Calculated properties

hexagonal CuFeO₅Sc₂ (P6₃/mmc) by r2SCAN+U => volume 12.0 Å3/atom
tetragonal CsInTe₂ (I4/mcm) by r2SCAN+rVV10 => volume 38.8 Å3/atom; vs experiment: CsInTe2 (C2/c): volume = 42.56 Å³/atom (293 K, diffraction)
monoclinic Ba₂CoGe₄Ni₄ (C2/m) by DFT-r2SCAN => volume 19.4 Å3/atom
monoclinic Mn₂Sc₂Se₅ (C2/c) by r2SCAN+rVV10 => volume 22.0 Å3/atom
hexagonal BePSc (P6₃/mmc) by DFT-r2SCAN => volume 13.7 Å3/atom
orthorhombic B₂NTi₄ (Pmn2₁) by DFT-r2SCAN => volume 11.3 Å3/atom
monoclinic Sc₄Si (C2/c) by DFT-r2SCAN => volume 22.2 Å3/atom
orthorhombic CoInIrS₄ (Imma) by r2SCAN+rVV10 => volume 18.3 Å3/atom
monoclinic LiN₃Si₂ (Cc) by DFT-r2SCAN => volume 9.5 Å3/atom
tetragonal BiO₅ScSn (I4/mmm) by r2SCAN+rVV10 => volume 15.7 Å3/atom
Cu2SnPS4F (P21/c) by r2SCAN+rVV10 => volume 18.6 Å3/atom
LiCa3IrO6 (R-3c) by DFT-r2SCAN => volume 12.0 Å3/atom